Simulation summary

Hf4N (Cmmm) | DFT (PBEsol) | volume 18.1 Å³/atom
IrAgIn2 (#47) | PET-MAD-S 1.6 (machine-learned potential) (remark: doubtful: it relaxed to a cell whose proportions differ from the given one's by over 8%) | volume 18.2 Å³/atom
BaSr3Hf4O12 (#123), same cell size and shape as BaSr3Ti4O12 | hybrid DFT (HSE06) | calculated bandgap energy 5.47 eV
La3Y3InGa2Ge3 (#5) | DFT (PBEsol) | DOS near E_F (about ±0.4 eV) 0.745 states/eV per atom | polycrystalline shear modulus in the Voigt-Reuss-Hill approximation 40.28 GPa | isotropic Young's modulus in the Voigt–Reuss–Hill (VRH) scheme 100.8 GPa | max. Γ phonon freq. (computed cell) 193.7 1/cm | E_mix (ref. LaYGaGe and LaYInGe, both Amm2) 5.175 meV/atom | Voigt-Reuss-Hill Poisson ratio ν_VRH 0.252
Cs2TlVSe4 (#121), ε_[110] = -2.25%, uniaxial | r²SCANh | volume 35.9 Å³/atom
Cu2CdGeSe3Te (#8), ε_[010] = -0.5%, uniaxial | MACE-MPA-0 (machine-learned potential) | strain energy E_s 0.096 meV/atom | applied uniaxial stress (σ > 0 for tension) -0.243 GPa
RbLa2TlSe4 (P-6m2) | DFT (r2SCAN) | lowest zone-center optical phonon frequency (negative if imaginary) 31.14 1/cm | average ε_∞ 5.622 | directionally averaged long-wavelength refractive index 2.371 | birefringence (n_e − n_o) -0.176
La4Ni4As2SbP (#44) | optB86b-vdW (remark: doubtful: it includes the strain energy of another functional's geometry) | formation enthalpy -1.07 eV/atom
Pd5Ge2Si3 (#123) | WC | DOS near E_F (about ±0.2 eV) 0.430 states/eV per atom
Ba2WAlO6 (#225) | WC | formation enthalpy -2.75 eV/atom
Cu2Ga3 (P-3m1) | PET-OMAD-S (machine-learned potential) | lowest zone-center optical phonon frequency (negative if imaginary) 75.12 1/cm
ZnHg5Se4Te2 (#156) | r²SCAN+SOC | formation enthalpy -0.30 eV/atom
wurtzite InP (#186), ε_[11-20] = -1.6%, uniaxial | MACE-MPA-0 (machine-learned potential) | volume 26.5 Å³/atom [lab value: unstrained InP (F-43m): volume = 25.03 Å³/atom (diffraction)]
AsOF (#9) | PBEsol+D3(BJ) | volume 14.6 Å³/atom
HfZr2WN4 (#10) | DFT (r2SCAN) | crystallographic density D_x 10.95 g/cm3 | nearest-neighbor distance averaged over all atoms 2.233 Å | a-axis length 5.497 Å | b 3.188 Å | lattice parameter c 5.524 Å | conventional-cell β 109.8 °
SrCo2GeP (#107) | DFT (r2SCAN) | formation enthalpy -0.61 eV/atom
chalcopyrite CdGeP2 (I-42d), -1.5% uniaxial strain along [001] | DFT (r2SCAN) | strain energy E_s 0.921 meV/atom | applied uniaxial stress (σ > 0 for tension) -0.858 GPa
TiWCu (#129) | DFT (PBEsol) | lowest zone-center optical phonon frequency (negative if imaginary) 110.9 1/cm | ab-plane electron-phonon resistivity at 300 K 11.05 μΩ·cm | 300 K lattice-scattering resistivity along c 20.77 μΩ·cm | electron-phonon coupling parameter 0.255 | electronic mean free path at T = 300 K 9.845 nm
TaMnIrAl (#216), ε_[111] = +1.5%, uniaxial | hybrid DFT (HSE06) | a-axis length 6.089 Å | crystallographic density D_x 13.39 g/cm3 | nearest-neighbor distance averaged over all atoms 2.624 Å | shortest bond length from Ir to its first coordination sphere 2.625 Å | largest Ir–ligand distance in the first coordination shell 2.669 Å | average lateral strain -0.336 %
CoAuAg2 (R3m) | DFT (PBEsol) | net magnetic moment μ 0.43 μB/atom
In3BP4 (#38) | SG4 | Debye temperature from elastic constants 302.5 K
LiYCu4 (F-43m) | r²SCAN-L | volume 15.1 Å³/atom
CuAgBr2Cl2 (#5) | rVV10 (remark: not the ground state) | volume 25.1 Å³/atom
RbScSe2 (#164) | DFT (r2SCAN) | electron effective mass 0.78 mₑ
BaZrV2O8 (P-3m1) | PET-OMat-S (machine-learned potential) (remark: without LO-TO splitting) | maximum zone-center phonon frequency (no LO-TO splitting) 944 1/cm
MoCo (#51) | DFT (LDA) | DOS near E_F (about ±0.2 eV) 0.892 states/eV per atom | avg. Fermi velocity v_F 3.911 10⁵ m/s
Sn7Se2Te5 (#12), +3% [100]/[010] shear strain | DFT (r2SCAN) (remark: doubtful: differences from other cells or methods may come from unequal k-meshes, smearings or other settings) | lowest zone-center optical phonon frequency (negative if imaginary) -61.21 1/cm
TiAu3 (Fmmm) | HSE03 | DOS near E_F (about ±0.4 eV) 0.588 states/eV per atom
Rb2CuAgZn2Se4 (#12) | MACE-MPA-0+D3(BJ) (machine-learned potential) | volume 26.3 Å³/atom
InAsS4 (#82) | DFT (PBEsol) | volume 25.1 Å³/atom
SiGeO4 (#88) | r²SCAN+rVV10 (remark: doubtful: it includes the strain energy of another functional's geometry) | formation enthalpy -2.28 eV/atom
TiHf3SSe7 (#156) | HSE06+D3(BJ) | calculated minimum direct band gap 0.787 eV